When W₂MoSi₆ (tungsten molybdenum silicide) (space group C222) is calculated with DFT-LDA, the formation energy is -0.44 eV/atom.
When Ti₂Pt₃Ga intermetallic (space group P4/mmm) is calculated with MACE-MPA-0 (machine-learned potential), the elastic constant C44 is 52.23 GPa and the Poisson's ratio (Hill average) is 0.387.
When NbBaP₂O₈ (space group C2/m) (+1.5% [100] uniaxial strain) is calculated with r²SCAN, the energy relative to the unstrained cell is 0.535 meV/atom and the uniaxial stress, positive in tension is 0.843 GPa.
We ran GGA-PBEsol on Ge₂HfN₄ (space group R3m) and found that its lowest optical phonon at the zone centre (negative if imaginary) is 86.65 cm⁻¹, its mean lattice thermal conductivity at 300 K is 4.633 W/(m K), its lattice thermal conductivity across the c axis at 300 K is 4.672 W/(m K), its lattice thermal conductivity along the c axis at 300 K is 4.556 W/(m K) and its mean lattice thermal conductivity at 300 K with a single isotope of each element is 4.657 W/(m K).
When RuAuZn2 (space group P4/mmm) is calculated with GGA-PBEsol, the volume is 14.1 Å³/atom.
When Mg₅S₃SeTe (space group Imm2) (pressure: 2 GPa) is calculated with PET-OMAD-S (machine-learned potential), the volume is 24.2 Å³/atom.
We ran PET-OMat-S+D3(BJ) (machine-learned potential) on ordered As₂Se₁.₅Te₁.₅ (space group Cm) and found that its volume is 25.0 Å³/atom.
We ran SevenNet-0+D3(BJ) (machine-learned potential) on Sn₂Be₂P₃As (space group C2) and found that its volume is 19.9 Å³/atom.
In experiments on MoP (P-6m2), the volume is 14.35 Å³/atom (diffraction). We ran rVV10 on hexagonal molybdenum phosphide and found that its volume is 14.9 Å³/atom.
When Au₂Sr₃BaO₄I₂ (space group Cm) is calculated with GGA-PBEsol, the formation energy is -1.97 eV/atom.
When FrK₃F₄ (francium potassium fluoride) (space group Cmmm) is calculated with r2SCAN+SOC, the volume is 21.5 Å³/atom.
When Zr₆HfAl intermetallic (space group P6̄m2) is calculated with rev-vdW-DF2, the density of states within about 0.2 eV of the Fermi level is 0.809 states/eV per atom.